{"formula": "La8N4S3Se3", "sg": "Pm", "xc": "PBE0@PBE", "theoretical bandgap energy [eV]": 2.58}
{"formula": "BaCaYNbO6", "sg": "F-43m", "xc": "GW (G0W0@PBE)", "theoretical bandgap energy [eV]": 4.42}
{"formula": "Sn6SSe5", "sg": "Amm2", "xc": "HSE06", "theoretical bandgap energy [eV]": 0.51}
{"formula": "wurtzite zinc(II) selenide", "case": "initially wurtzite", "xc": "GW (G0W0@PBE)", "theoretical bandgap energy [eV]": 2.17, "measured": "band gap 2.8 eV (wurtzite, 0 K, direct)"}
{"formula": "2H-tungsten(IV) selenide", "xc": "GW (G0W0@PBE)", "theoretical bandgap energy [eV]": 1.23, "measured": "band gap 1.2 eV (n-type)"}
{"formula": "SnSi2O6", "sg": "C222", "case": "at 2 GPa", "xc": "PBEsol", "theoretical bandgap energy [eV]": 3.36}
{"formula": "Si9Ge3N16", "sg": "P1", "case": "-1.5% biaxial strain in the (100) plane", "xc": "GFN1-xTB (tight binding)", "theoretical bandgap energy [eV]": 4.25}
{"formula": "Tl2CO3", "sg": "C2/m", "case": "+4.5% biaxial strain in the (010) plane, other dimensions held", "xc": "r2SCAN", "theoretical bandgap energy [eV]": 2.79}
{"formula": "ordered MoS1.25Se0.75", "sg": "Pm", "xc": "HSE06@PBE", "theoretical bandgap energy [eV]": 1.20}
{"formula": "Sn2Ge2SeTe3", "case": "sheet, -0.8% biaxial strain in its plane", "xc": "HSE03", "remark": "doubtful: the step to a band edge, which was taken from another method's bands, may not hold here", "theoretical bandgap energy [eV]": 0.41}
{"formula": "ordered Na0.5Li0.5Br", "sg": "P4/mmm", "case": "cell parameters taken from NaLiCl2", "xc": "GW (G0W0@PBE)", "theoretical bandgap energy [eV]": 7.63}
{"formula": "Ta4AlGeC2", "sg": "P-6m2", "xc": "AM05", "theoretical bandgap energy [eV]": 0.00}
{"formula": "ordered InP0.5As0.5", "sg": "P-4m2", "xc": "GW (G0W0@PBE)", "theoretical bandgap energy [eV]": 0.78}
{"formula": "h-boron nitride", "sg": "P6_3/mmc", "case": "+3% equibiaxial strain in (0001)", "xc": "GW (G0W0@PBE)", "theoretical bandgap energy [eV]": 4.78, "measured": "unstrained BN (hexagonal, P63/mmc): band gap 5.9 eV"}
{"formula": "protactinium(V) oxybromide", "sg": "C2/m", "xc": "HSE06", "theoretical bandgap energy [eV]": 3.15}
{"formula": "VCrCl6", "case": "sheet, -1% uniaxial strain in its plane, at right angles to a shortest lattice vector", "xc": "HSE06", "remark": "doubtful: the cells may differ in a second way, such as a distortion that only some of them made, so their differences needn't come from the stated change", "theoretical bandgap energy [eV]": 2.88}
{"formula": "Zr2GeSiO8", "sg": "Cmm2", "xc": "B3LYP", "theoretical bandgap energy [eV]": 4.61}
{"formula": "zinc-blende lithium iodide", "xc": "HSE06", "theoretical bandgap energy [eV]": 5.32, "measured": "LiI (NaCl structure, Fm-3m): band gap 6.1 eV"}
{"formula": "BiYO2Te", "sg": "I4mm", "xc": "PBE+D3(BJ)", "theoretical bandgap energy [eV]": 0.92}
{"formula": "tetragonal barium titanium oxide", "xc": "PBE", "theoretical bandgap energy [eV]": 1.87, "measured": "band gap 3.3 eV (n-type)"}
{"formula": "B3P2As", "sg": "I-4m2", "xc": "GW (G0W0@PBE)", "theoretical bandgap energy [eV]": 1.80}
{"formula": "carborundum", "sg": "P3m1", "xc": "HSE06", "theoretical bandgap energy [eV]": 2.66, "measured": "SiC (4H, P63mc): band gap 3.27 eV"}
{"formula": "orthorhombic lanthanum scandium oxide", "sg": "Pnma", "case": "+2.4% equibiaxial strain in (001)", "xc": "PBE", "theoretical bandgap energy [eV]": 3.91, "measured": "unstrained LaScO3 (Pnma): band gap 6.0 eV (onset of optical conductivity)"}
{"formula": "Cd3SSeTe", "sg": "P3m1", "xc": "B3LYP", "theoretical bandgap energy [eV]": 1.09}